According to HSE06 hybrid DFT, tetragonal MgZnO2 (P4/mmm) ([110] axis strained uniaxially by -0.5%) has a computed bandgap energy of 3.47 eV. In experiments on Mg0.5Zn0.5O (alloy), the band gap is 4.5 eV (film, metastable solid solution). According to HSEsol, tetragonal Li2Be2PBi (P4mm) has an electron effective mass m* of 0.30 mₑ. At the r2SCAN meta-GGA level, CaZnSn (P63mc) (at 0.5 GPa) shows a density of electronic states g(E) within roughly 0.2 eV on either side of the Fermi level of 0.086 states/eV per atom. At the rVV10 level, monoclinic ZrTi2S5Se (Cm) shows an incompressibility of 39 GPa. At the r2SCAN meta-GGA level, cubic Au2In (Fd-3m) shows a density of electronic states g(E) within roughly 0.2 eV on either side of the Fermi level of 0.414 states/eV per atom. At the MACE-MPA-0 (machine-learned potential) level, cubic VRuCuZn (F-43m) (remark: doubtful: the cell is unstable against strain in DFT) shows an incompressibility of 167 GPa. According to DFT (PBEsol), tetragonal Ba2AuSb (P4/mmm) has a minimum optical phonon frequency ω_min at the Γ point (imaginary modes negative) of 20.13 cm-1, a phonon-limited in-plane resistivity ρab at 300 K of 121.6 μΩ cm, a phonon contribution to the c-axis resistivity at 300 K of 37.90 μΩ cm, an electron-phonon coupling constant λ of 0.431 and a mean free path le of conduction electrons at 300 K of 5.654 nm. According to HISS, Cu3Au-type MnNi3 ([001] axis strained uniaxially by -2%) has a cell volume per atom of 11.6 Å^3/atom. Experimentally, unstrained MnNi3 (Pm-3m) has a volume of 11.60 Å³/atom (diffraction). According to PBEsol on HSE06 bands + spin-orbit coupling, tetragonal Al3P2Sb (I-4m2) (remark: doubtful) has an isotropically averaged electron mobility μe at 300 K of 374.5 cm2/V·s, a 300 K electron mobility parallel to the basal plane of 405.6 cm2/V·s, a mobility of electrons parallel to the c axis at T = 300 K of 312.2 cm2/V·s, a directionally averaged electron mobility in the plane of the applied strain at T = 300 K of 405.6 cm2/V·s, a mobility of electrons along the normal to the strained plane at T = 300 K of 312.2 cm2/V·s and a 300 K hole mobility μp, avg. over crystal directions of 530.7 cm2/V·s. At the vdW-DF2 level, trigonal MgBe2P2 (P-3m1) shows a cell volume per atom of 14.8 Å^3/atom. At the AFQMC level, rock-salt barium monoxide (Fm-3m) shows a cell volume per atom of 21.2 Å^3/atom. According to DFT (PBEsol), rhombohedral V3Mo2 (R-3m) (remark: doubtful) has an in-plane Drude plasma frequency of 5.791 eV. At the HSEsol level, tetragonal MgScNO (P4/mmm) (at a pressure of 10 GPa) shows a computed bandgap energy of 1.79 eV. According to optPBE-vdW, rhombohedral LaScIn2O6 (R-3) has an elastic stiffness coefficient c33 of 173.8 GPa, an elastic stiffness coefficient c44 of 40.85 GPa, a Poisson's ratio (Hill) of 0.308, a longitudinal sound velocity vl (polycrystalline) of 5.842 km s⁻¹, a vt (polycrystal) of 3.077 km s⁻¹ and a ΘD (elastic) of 410.6 K. At the r2SCAN meta-GGA level, MgScAgNi (F-43m) shows a density of electronic states g(E) within roughly 0.2 eV on either side of the Fermi level of 0.646 states/eV per atom, an average band velocity magnitude at EF of 5.556 10⁵ m/s, a direction-averaged Drude plasma frequency of 5.808 eV and a direction-averaged resistivity scaling figure of merit (ρ0λ) of 8.844 10⁻¹⁶ Ω m². At the r2SCAN meta-GGA level, orthorhombic Ca2MgSe3 (Immm) (remark: doubtful) shows an electron effective mass m* of 0.42 mₑ. According to HSE03+SOC, NbRuNiAl (I-4m2) (at 4 GPa) has a computed bandgap energy of 0.00 eV. According to HSE06 hybrid DFT, rhombohedral SrPtAl2 (R3m) has a computed bandgap energy of 0.00 eV. According to r2SCAN meta-GGA, Cu7Si (Fm-3m) (+1% uniaxial strain along [110]) has a minimum optical phonon frequency ω_min at the Γ point (imaginary modes negative) of 82.76 cm-1. At the r2SCAN+rVV10+SOC level, Mo3Si4 (I4/mmm) shows a density of electronic states g(E) within roughly 0.2 eV on either side of the Fermi level of 0.239 states/eV per atom. At the r2SCAN meta-GGA level, cubic Ba2GaNbO6 (Fm-3m) (-3% isotropic strain within the (111) plane) shows a low-frequency dielectric constant of 25.0. At the DFT (PBEsol) level, monoclinic In2Al3GaAs4P2 (Cm) (at a pressure of 4 GPa) (remark: without LO-TO splitting) shows an ω_max(Γ) of 414 cm-1. At the DFT (PBEsol) level, cubic Rb2SCl6 (Fm-3m) ([111] axis strained uniaxially by +0.5%) shows a low-frequency dielectric constant of 8.4. At the vdW-DF3-opt1 level, tetragonal Ag2CuSi (P4/mmm) shows a formation energy from the elements of 0.22 eV per atom. At the HSE06 hybrid DFT level, monoclinic InAl3N3Sb (Pm) (using the InAl3N3As cell parameters) shows a computed bandgap energy of 0.00 eV. At the HSE06 hybrid DFT level, tetragonal Ba3PdO4 (I4/mmm) shows a computed minimum direct band gap of 3.629 eV. According to HSE06 hybrid DFT, rhombohedral Pb2Cd2S3Se (R-3m) (applied [1-100]–[0001] shear of +1.2%) has a computed bandgap energy of 1.18 eV. At the SevenNet-l3i5 (machine-learned potential) level, monoclinic Sr4ZnCuO6 (C2/m) shows an incompressibility of 89 GPa. According to HSE06+BSE, tetragonal RbMgCsF4 (I4mm) has an Eb (lowest direct exciton) of 1.276 eV, a lowest dipole-allowed exciton energy of 7.174 eV and an index of refraction n at a wavelength of 589 nm accounting for electron-hole attraction of 1.562. At the MACE-MPA-0+D3(BJ) (machine-learned potential) level, Sb4Se3 (R-3m) (+1% uniaxial strain along [1-100]) shows a ΔE vs. the undeformed cell of 0.316 meV atom⁻¹ and a uniaxial stress (+ tensile, − compressive) of 0.379 GPa. According to r2SCAN meta-GGA, hexagonal BiCuO2 (P63/mmc) (using the YCuO2 cell parameters) (remark: without LO-TO splitting) has an ω_max(Γ) of 797 cm-1. According to DFT (PBEsol), rhombohedral Zn3S2Te (R3m) has a ΘD (elastic) of 290.2 K.